Computed values

## MgCuO2 (P-6m2)
PBE results
remark: doubtful: the cell is unstable against strain in DFT
elastic tensor component C11: 134.5 GPa
elastic tensor component C12: 147.7 GPa
elastic tensor component C13: 86.50 GPa
elastic tensor component C33: 276.1 GPa
elastic tensor component C44: 72.88 GPa

## LiCa2GaO4 (P4/mmm)
PBE+rVV10L results
remark: doubtful: it includes the strain energy of another functional's geometry
heat of formation: -2.2 eV/atom

## AlB3As4 (C2/m, monoclinic)
PBE+D3(BJ) results
cell volume per atom: 15 Å^3/atom

## Co2V3Si (Fd-3m, cubic)
PBE results
cell volume per atom: 12 Å^3/atom

## MgSiO3 (R3c, rhombohedral)
PBE0@PBE results
computed band gap: 7.7 eV
experiment: MgSiO3 (enstatite, Pbca): band gap 8.8 eV (300 K, normal-incidence specular reflectance)

## BiScO2S (I4mm, tetragonal)
revPBE results
computed smallest valence-to-conduction band gap at the same k-point: 2.174 eV

## SnSSe, two-dimensional structure
revPBE results
lowest zone-center optical phonon frequency (negative if imaginary): 64.35 cm^-1

## Al2BiScO6 (R3, rhombohedral)
HSE06 results
computed smallest valence-to-conduction band gap at the same k-point: 4.307 eV

## La2Ag3Cu3Al4 (Amm2)
LAK results
electronic density of states near the Fermi level (within about 0.4 eV): 0.411 states/eV per atom

## vacancy-ordered double perovskite PtRb2I6, ε_biax = -1.5% in the (001) plane
HSE06 results
computed smallest valence-to-conduction band gap at the same k-point: 1.088 eV
experiment: unstrained PtRb2I6 (Fm-3m): band gap 1.33 eV (powder)

## Zr2SrBaO6 (Pmm2, orthorhombic)
rigid-ion Morse (force field) results
remark: doubtful
lowest zone-center optical phonon frequency (negative if imaginary): 75.83 cm^-1

## Li4MnCo3O8 (R-3m)
r2SCAN results
remark: doubtful: the run may have ended in a false, metastable or unconverged electronic or spin state
largest local magnetic moment (spin contribution): 2.847 Bohr magnetons

## SnPbSTe (R3m)
PBE results
heat of formation: -0.3 eV/atom

## TiGe (F-43m, cubic), in the SnGe lattice
MS2 results
remark: without LO-TO splitting
highest Γ-point phonon frequency: 201 cm^-1

## Fe2MoHfSb2 (R3m, rhombohedral), ε_biax = +1.5% in the (0001) plane, all other strains zero
PBE results
computed smallest valence-to-conduction band gap at the same k-point: 0.429 eV

## ordered GeS0.5Te0.5 (Cm, monoclinic)
PW91 results
computed smallest valence-to-conduction band gap at the same k-point: 0.716 eV

## ordered In0.5Ga1.5O3 (Cm, monoclinic), ε_biax = +1.5% in the (001) plane
PBE results
computed smallest valence-to-conduction band gap at the same k-point: 1.454 eV
experiment: In0.5Ga1.5O3 (alloy, monoclinic beta-Ga2O3 type (dominant), C2/m): band gap 4.55 eV (film)

## CoPdSi2 (P21/m, monoclinic)
MACE-MPA-0 (machine-learned potential) results
cell volume per atom: 13 Å^3/atom

## GaInCu2O4 (P2/m, monoclinic), -1% strain applied along the [100] axis
LDA results
computed smallest valence-to-conduction band gap at the same k-point: 0.799 eV

## MgCd2S2Se (Imm2, orthorhombic)
PBE results
computed band gap: 1.6 eV

## C7Sn (P3m1, trigonal)
GFN1-xTB (tight binding) results
remark: without LO-TO splitting
highest Γ-point phonon frequency: 1226 cm^-1

## Sb2SeTe2, two-dimensional structure, uniaxially strained by +1% along a shortest lattice vector
HSE06@PBE results
computed band gap: 1.1 eV

## AlGa2InO6 (R3, rhombohedral), -0.5% strain applied along the [1-100] axis
r2SCAN results
conduction-band effective mass: 0.27 m₀

## SnO2 (P6222, hexagonal), at a pressure of 4 GPa
PBE results
cell volume per atom: 21 Å^3/atom
experiment: SnO2 (P42/mnm) at ambient pressure: volume 11.91 Å³/atom (diffraction)

## Cd2Pt (Fm-3m, cubic), in the PtGa2 lattice
MACE-MPA-0 (machine-learned potential) results
B0: 252 GPa

## TiBi2MgO6 (R-3, rhombohedral), ε_biax = +1.5% in the (0001) plane, all other strains zero
PBEsol results
remark: doubtful
longest Bi–X distance (X = first-shell neighbor): 2.404 Å

## RhSnSrO4 (I4mm, tetragonal)
MACE-MPA-0 (machine-learned potential) results
heat of formation: -1.5 eV/atom

## ordered In0.2Al0.8Sb (Cm, monoclinic)
r2SCAN results
calculated density: 4.517 g/cc
average nearest-neighbour interatomic distance: 2.688 Å
lattice parameter a: 14.66 Å
length of lattice vector b: 4.421 Å
lattice parameter c: 10.83 Å
conventional-cell β: 119.4 °

## ordered Ge0.1Si0.9 (R3m, rhombohedral), ε_biax = +1.5% in the (0001) plane
GFN1-xTB (tight binding) results
conduction-band effective mass: 0.37 m₀

## InAlAsCl (R3m)
r2SCAN results
conduction-band effective mass: 0.52 m₀

## TiHfSr2O6 (Amm2, orthorhombic)
SevenNet-l3i5 (machine-learned potential) results
heat of formation: -3.2 eV/atom

## Zn3SSe2 (Cmc21), -4.5% biaxial strain in the (100) plane, other dimensions held
r2SCAN results
mh* (harmonic average over directions): 0.381 m₀
energy relative to the unstrained structure: 50.21 meV/atom
mean biaxial stress (tension positive): -8.830 GPa